Simulation summary

Formula & Space group & Case & Functional & Result & observed \\
\hline
hexagonal Ta$_5$Si$_3$ & P6$_3$/mcm, #193 & - & DFT-r2SCAN & net magnetic moment 0.04 μB/atom & - \\
HT-CuCN & R3m, #160 & - & DFT-r2SCAN & density 3.05 g/cm³; energy above competing phases 361 meV/atom; cohesive energy 5.08 eV/atom & CuCN (phase not stated): density 2.9 g/cm³ (given as specific gravity) \\
spinel CoRh$_2$O$_4$ & - & - & r²SCAN+U & largest atomic moment 2.48 μB; magnetisation 0.00 T; lead of parallel spins over the best other order -6 meV per magnetic atom & ordered moment 3.11 μB (cubic spinel, for Co, 4 K, neutron powder diffraction) \\
TlBiO$_2$ & Pmc2$_1$, #26 & - & r²SCAN+rVV10 & net magnetic moment 0.00 μB/atom & - \\
LaFe$_2$Si$_2$ & I4/mmm, #139 & non-spin-polarized & DFT-r2SCAN & density 6.27 g/cm³; cohesive energy 4.94 eV/atom; states at Fermi level 0.533 per eV per atom & - \\
Ru$_5$Be$_3$ & I4/mcm, #140 & - & DFT (LDA) & net magnetic moment 0.00 μB/atom & - \\
As$_3$S$_6$I & P$\bar{1}$, #2 & - & r²SCAN+rVV10 & volume 28.5 Å³/atom & - \\
TaOs$_2$B & Pnma, #62 & - & DFT-PBE & calculated band gap 0.00 eV & - \\
K2Se2 & P-62m & - & DFT-HSE06 & calculated least direct gap 2.23 eV & - \\
PdPtI4 & C2221 & - & HSE06+D3 & volume 30.5 Å³/atom & - \\
MgMo$_2$O$_7$ & R$\bar{3}$, #148 & - & DFT-r2SCAN & volume 19.0 Å³/atom & MgMo2O7 (P21/c): volume 15.68 Å³/atom (diffraction) \\
CsSnI$_2$Br perovskite & P4/mmm, #123 & - & DFT-HSE06 & calculated band gap 0.47 eV & CsSnI2Br (phase not stated): optical gap 1.37 eV (Tauc plot) \\
RaMg$_2$Bi$_2$ & P$\bar{3}$m1, #164 & - & r²SCAN+rVV10 & density 6.54 g/cm³; energy above competing phases -96 meV/atom; cohesive energy 2.82 eV/atom & - \\
distorted rutile CrF$_2$ & P2$_1$/c, #14 & - & DFT-PBE & density 3.57 g/cm³; energy above competing phases 139 meV/atom; cohesive energy 4.36 eV/atom & density 3.79 g/cm³ (298 K), cohesive energy 4.75 eV per atom (heats of formation) \\
Mn3WO6 & R3 & - & DFT-r2SCAN & calculated band gap 1.52 eV & - \\
Nb$_2$RuB$_2$ & P4/mnc, #128 & - & DFT-PBE & net magnetic moment 0.00 μB/atom & - \\